- tetragonal Gd<sub>2</sub>CoAl<sub>4</sub>Ge<sub>2</sub> [I4/mmm]: GGA-PBEsol magnetic moment per atom 1.57 μB/atom
- Pt2Ni3B2 [C2/m], at 1.5 GPa: LDA (VWN) density of states N(E) averaged over approximately E<sub>F</sub> ± 0.2 eV 0.483 states/eV per atom
- monoclinic Cs<sub>3</sub>RhF<sub>6</sub> [C2/m], under uniaxial strain of -2% in the [010] direction: r²SCAN V/N 21.2 Å^3/atom
- rhombohedral PtSc<sub>2</sub>SnO<sub>6</sub> [R3]: MACE-MPA-0 (machine-learned potential) single-crystal elastic constant C11 -770.3 GPa, single-crystal elastic constant C12 1142 GPa, single-crystal elastic constant C13 124.2 GPa, single-crystal elastic constant C33 203.0 GPa, single-crystal elastic constant C44 -3021 GPa
- rhombohedral LaOH [R-3m]: HSE calculated lowest direct bandgap 4.867 eV
- rhombohedral perovskite LaNiO<sub>3</sub>, uniaxial ε_[1-100] = +2.4%, ε<sub>⊥</sub> = 0: optB88-vdW density of states N(E) averaged over approximately E<sub>F</sub> ± 0.2 eV 0.341 states/eV per atom
- orthorhombic Ti<sub>3</sub>SiC [Cmcm]: SevenNet-l3i5 (machine-learned potential) V/N 13.6 Å^3/atom
- orthorhombic TiMnFePt [Pmmm]: GGA-PBEsol density of states N(E) averaged over approximately E<sub>F</sub> ± 0.2 eV 0.818 states/eV per atom, mean magnitude of the group velocity on the Fermi surface 2.625 10⁵ m/s, spin polarization around the Fermi energy -20.15 %, maximum local spin moment 2.954 μ_B
- monoclinic ScVMo<sub>4</sub> [C2/m]: PET-OMat-S (machine-learned potential) isotropic shear modulus μ (Hill approximation) 58.42 GPa, VRH-averaged elastic modulus E 157.8 GPa, Poisson's ratio (Hill) 0.350, isotropic aggregate V<sub>P</sub> 5.537 km/s, polycrystalline shear wave velocity 2.657 km/s, Debye temperature derived from elastic moduli 352.7 K
- CoGeF4 [C2/c]: PET-OMat-S (machine-learned potential) lowest ω<sub>opt</sub>(Γ) (< 0 if imaginary) -118.4 cm-1
- C6H14AuN4O12 [P-1]: HSE06+D3(BJ) (remark: doubtful: it includes the strain energy of another functional's geometry) heat of formation -0.76 eV/atom
- orthorhombic Ag<sub>3</sub>CuRu<sub>2</sub> [Amm2]: SevenNet-l3i5 (machine-learned potential) isotropic shear modulus μ (Hill approximation) 25.05 GPa, VRH-averaged elastic modulus E 70.99 GPa, Poisson's ratio (Hill) 0.417, isotropic aggregate V<sub>P</sub> 4.098 km/s, polycrystalline shear wave velocity 1.547 km/s, Debye temperature derived from elastic moduli 209.2 K
- La6In2N [Fm-3m]: GGA-PBEsol cell length a 10.09 Å, calculated density 6.957 g/cm³, mean NN distance 2.715 Å
- cubic Li<sub>3</sub>Ge [Fm-3m]: r²SCAN V/N 14.8 Å^3/atom
- C28H14S2 [P-1]: r²SCAN+D3(BJ) (remark: doubtful: the cell isn't fully relaxed) directional harmonic mean hole mass ⟨1/m<sub>h</sub>*⟩⁻¹ 2.178 m_0
- FeSbSe [P21/c], +2.4% biaxial strain in the (001) plane, other dimensions held: GGA-PBEsol strain-induced change in total energy 19.38 meV per atom, ⟨σ<sub>∥</sub>⟩ (tension positive) 7.039 GPa
- Nb2Co2In [P4/mbm]: r²SCAN cell length a 7.026 Å, lattice parameter c 3.071 Å, calculated density 9.169 g/cm³, mean NN distance 2.579 Å, d<sub>min</sub>(Nb–first shell) 2.554 Å, longest Nb bond length in the first coordination shell 2.594 Å
- ZrS [P4/nmm], -1.5% biaxial strain in the (110) plane: LAK V/N 18.4 Å^3/atom; vs lab value: unstrained ZrS (P4/nmm): volume 19.88 Å³/atom (diffraction)
- hexagonal ScAuNiGa [P6<sub>3</sub>mc]: r²SCAN heat of formation -0.66 eV/atom
- tetragonal Sr<sub>4</sub>MgO<sub>5</sub> [I4/m]: GGA-PBEsol single-crystal elastic constant C13 50.81 GPa, single-crystal elastic constant C33 184.0 GPa, single-crystal elastic constant C44 56.73 GPa, Poisson's ratio (Hill) 0.240, isotropic aggregate V<sub>P</sub> 6.072 km/s, polycrystalline shear wave velocity 3.550 km/s
- NaSc₂NbO₆ [R3]: r²SCAN directional harmonic mean hole mass ⟨1/m<sub>h</sub>*⟩⁻¹ 2.523 m_0, median optical transition energy 8.106 eV
- ZnO, shear strain of +0.75% between the [11-20] and [1-100] directions: Tersoff (force field) strain-induced change in total energy 0.101 meV per atom, shearing stress 0.412 GPa
- monoclinic Ag<sub>5</sub>Cu<sub>3</sub> [P2/m], +0.8% (001) biaxial strain: r²SCAN density of states N(E) averaged over approximately E<sub>F</sub> ± 0.2 eV 0.301 states/eV per atom, strain-induced change in total energy 0.897 meV per atom, ⟨σ<sub>∥</sub>⟩ (tension positive) 1.070 GPa
- cubic In<sub>2</sub>MnZnF<sub>6</sub> [Fm-3m], under uniaxial strain of -3% in the [110] direction: PBEsol+U magnetic moment per atom 0.50 μB/atom
- trigonal Sn<sub>2</sub>C<sub>13</sub>Si [P3m1]: HSE (remark: doubtful: it includes the strain energy of another functional's geometry) heat of formation 0.98 eV/atom
- trigonal KNiAu<sub>3</sub>C<sub>6</sub>N<sub>6</sub> [P312]: r²SCAN+rVV10 maximum local spin moment 1.674 μ_B
- C18H12N4 [P-1], at 2 GPa: PBEsol+D3 conduction-band effective mass 0.76 m_0
- tetragonal V<sub>3</sub>Co<sub>2</sub>Pt [P4/mmm], in the V<sub>3</sub>Rh<sub>2</sub>Pt lattice: HSE calculated energy gap 0.00 eV
- MnPt2 [Pnma]: MACE-MPA-0 (machine-learned potential) lowest ω<sub>opt</sub>(Γ) (< 0 if imaginary) 57.52 cm-1
- tetragonal Ni<sub>8</sub>Li [I4/mmm]: GGA-PBEsol V/N 10.4 Å^3/atom
- LiLa2FeO6 [R-3], +0.75% uniaxial strain along [0001]: LDA+U (remark: not the ground state; doubtful) directional harmonic mean hole mass ⟨1/m<sub>h</sub>*⟩⁻¹ 1.506 m_0
- Y4Pd3Pt [P4/mmm]: OFR2 density of states N(E) averaged over approximately E<sub>F</sub> ± 0.2 eV 0.575 states/eV per atom